| crystal | symmetry | case | theory | calculated energy band gap [eV] | experiment |
|---|---|---|---|---|---|
| cubic perovskite lead hafnate | - | - | HSE06 | 3.49 | PbHfO3 (perovskite, Pbam): band gap 3.4 eV (optical measurement) |
| SrCaPI | Pmm2, no. 25 | under 4.5 GPa pressure | GW (G0W0 from PBEsol) | 1.86 | - |
| Sn<sub>5</sub>ZnO<sub>6</sub> | Pmm2, no. 25 | - | HSE06@PBE | 0.52 | - |
| Ba<sub>2</sub>SrTi<sub>3</sub>O<sub>9</sub> | Pmm2, no. 25 | -0.5% axial strain in the [100] direction | PBE | 1.86 | - |
| Nb<sub>2</sub>TiVSi<sub>4</sub> | Pmm2, no. 25 | - | PBEsol | 0.00 | - |
| Hg<sub>2</sub>SSe | P3m1, no. 156 | +1.5% strain along the [0001] axis, no transverse cell relaxation | WC | 0.00 | - |
| NaCl-type lanthanum arsenide | - | - | HSEsol | 0.00 | - |
| MgNbPBr | Pmm2 | - | PBE | 0.00 | - |